| formula | space group | case | experimental value | theory | remark | result |
|---|---|---|---|---|---|---|
| hexagonal MgTe (11-20) covered by tetragonal Y2BiO2 (001), fit 3 | - | - | - | r²SCAN+rVV10 | this method failed a lab check: work of separation | W_sep 1.45 J/m2 |
| junction between β-Al0.5Ga1.5O3 and β-Al0.75In0.25GaO3 on β-Ga2O3(010) | - | - | - | a dielectric-dependent hybrid + spin-orbit coupling | - | conduction band step from the first layer to the second layer 0.0482 eV; computed bandgap of the first layer 5.44 eV; computed bandgap of the second layer 5.54 eV |
| orthorhombic BaZnOS (010) with a tetragonal Cu2ZnGeSe4 (001) overlayer | - | - | - | r²SCAN+rVV10 with HSE06 band edges | - | valence band step from the substrate to the film 1.35 eV; conduction band step from the substrate to the film -1.23 eV |
| Sr3PdBi2 | Pnma | - | - | r²SCAN | - | mean atomic volume 34 A^3/atom |
| Cmc21 Sr2Nb2O7(010) on F-43m BeS(110) | - | - | - | r²SCAN+rVV10 with HSE06 band edges | - | valence band step from the substrate to the film -1.27 eV; conduction band step from the substrate to the film -1.30 eV |
| monoclinic Al2O3 (100) with a chalcopyrite MgGeAs2 (100) overlayer | - | - | - | r²SCAN+rVV10 with HSE06 band edges | - | valence band step from the substrate to the film 3.48 eV; conduction band step from the substrate to the film -1.64 eV |
| CrSi2-type TaGe2 | - | compare: mixture | volume 15.79 Å³/atom (diffraction) | RPBE | - | V_RPBE 16.71 A^3/atom; RPBE enthalpy of formation ΔH_f at 0 K -0.181 eV atom⁻¹ |
| tetragonal HfO2 (100) with an orthorhombic MoO3 (100) overlayer | - | - | - | r²SCAN+rVV10 with HSE06 band edges | - | valence band step from the substrate to the film -1.78 eV; conduction band step from the substrate to the film -4.89 eV |
| InSe (0001) (P6_3/mmc) covered by hexagonal NbSe2 (0001) | - | - | - | r²SCAN+rVV10 | - | shortest nearest-neighbor distance across the interface 3.52 angstrom; interfacial dipole 0.231 eV |
| film of PtTa on a-Al2O3 | - | - | - | r²SCAN with HSE06 band edges | a learned potential made the glass; doubtful | hole Schottky barrier 4.07 eV |
| CaCu6Ge2 | P4/mmm | - | - | r²SCAN+rVV10 | - | adhesion energy per unit area on α-Al2O3(0001) calculated with r2SCAN+rVV10 1.85 J/m2; W_ad/W_coh on α-Al2O3(0001) (r2SCAN+rVV10) 0.68 |
| hexagonal MoS2 (0001) covered by 1T-PtTe2 (0001) | - | - | - | r²SCAN+rVV10 | this method failed a lab check: work of separation | W_sep 0.298 J/m2 |
| rock-salt HfN | Fm-3m | partner: sapphire(0001) | - | a learned potential, on a structure that it relaxed and DFT didn't | - | work of adhesion W_ad with α-Al₂O₃(0001) from a machine-learning potential (structure relaxed with that potential, not DFT) 1.24 J/m2 |
| film of CoMo on a-ZrO2 | - | - | - | r²SCAN | a learned potential made the glass; this method failed a lab check: effective work function on HfO₂ | eWF 4.12 eV |
| TiN (001)/TiO2 (101) (rutile type) | - | - | - | r²SCAN+rVV10 | this method failed a lab check: a work of adhesion's change between two substrates | W_sep 1.14 J/m2; adhesion work (no more than twice the surface energy of the metal) 1.14 J/m2; contact angle θ 111 ° |
| Nb3Ru on amorphous Al2O3 | - | - | - | r²SCAN | a learned potential made the glass | separated-electrode WF 3.88 eV; rigid work of separation 2.83 J/m2 |
| BaSnO3/LaScO3 on BaSn0.5Ge0.5O3(001) | - | - | - | a dielectric-dependent hybrid + spin-orbit coupling | - | valence band step from the second layer to the first layer -0.617 eV; computed bandgap of the first layer 3.60 eV; computed bandgap of the second layer 6.18 eV |
| Pm-3m YMg(100) on P63/mmc SrAgP(10-10) | - | - | - | r²SCAN+rVV10 with HSE06 band edges | this method failed a lab check: a barrier's change between two metals on one substrate | electron Schottky barrier 0.888 eV; hole Schottky barrier 0.0548 eV |
| cubic Ge (100) covered by cubic CdSe (100) | - | - | - | r²SCAN+rVV10 | - | W_sep 1.22 J/m2; shortest nearest-neighbor distance across the interface 2.39 angstrom; interfacial dipole 1.22 eV |
| ZrSe2 on HfSSe | - | - | - | r²SCAN+rVV10 with HSE06 band edges | this method failed a lab check: barrier for holes | valence band step from the top layer to the bottom layer -0.218 eV |
| KAuGa | P2_13 | - | - | r²SCAN | - | heat of formation -0.3 eV atom⁻¹ |
| GaAs/GaP on GaAs0.5625P0.4375(110) | - | - | - | HSE06 + spin-orbit coupling | - | conduction band step from the first layer to the second layer 0.130 eV; valence band step from the second layer to the first layer 0.533 eV; computed bandgap of the first layer 1.42 eV; computed bandgap of the second layer 2.08 eV |
| Ia-3 Y2O3(110) on F-43m ZnTe(110) | - | - | - | r²SCAN+rVV10 with HSE06 band edges | - | valence band step from the substrate to the film -1.63 eV; conduction band step from the substrate to the film 2.02 eV |
| orthorhombic CoB (110) covered by CsCl-type ThTe (100), fit 3 | - | - | - | r²SCAN+rVV10 | - | W_sep 4.94 J/m2; shortest nearest-neighbor distance across the interface 2.58 angstrom; work function difference (film minus the substrate) -1.33 eV |
| In (101)/fluorite-structured ThO2 (111) | - | - | - | r²SCAN+rVV10 | this method failed a lab check: a work of adhesion's change between two substrates | W_sep 0.560 J/m2; adhesion work (no more than twice the surface energy of the metal) 0.558 J/m2; contact angle θ 85.4 ° |
| YNi2Al5 | Immm | - | - | r²SCAN | - | B_0 110 GPa |
| tetragonal CuInS2 (110) covered by cubic SiGe (110) | - | - | - | r²SCAN+rVV10 | - | W_sep 1.97 J/m2; shortest nearest-neighbor distance across the interface 2.23 angstrom; interfacial dipole 0.242 eV |
| cubic ZnAl2O4 (100) covered by cubic TiN (100) | - | - | - | r²SCAN+rVV10 | - | shortest nearest-neighbor distance across the interface 1.83 angstrom; interfacial dipole -2.56 eV |
| D03 LaMg3 (100) covered by body-centered tetragonal In (110) | - | - | - | r²SCAN+rVV10 | - | W_sep 1.73 J/m2; shortest nearest-neighbor distance across the interface 2.81 angstrom; work function difference (film minus the substrate) 0.991 eV |
| L10 MnPt (001)/tetragonal ZnGa2Se4 (001) interface, fit 2 | - | - | - | r²SCAN+rVV10 with HSE06 band edges | this method failed a lab check: a barrier's change between two metals on one substrate | electron Schottky barrier 1.57 eV; hole Schottky barrier 0.862 eV |
| Mo0.25W0.75Se2/WSTe van der Waals heterostructure | - | - | - | r²SCAN+rVV10 | - | binding energy E_b 18.3 meV/Å²; interlayer distance 3.74 angstrom; interfacial dipole 0.111 eV |
| Zr4N3 | C2/m | - | - | r²SCAN | - | ρ_calc 6.97 g/cm^3; decomposition energy (negative if stable) 1 meV atom⁻¹; cohesive energy (E_coh) 7.01 eV atom⁻¹; density of states at the Fermi level 0.36 per eV per atom |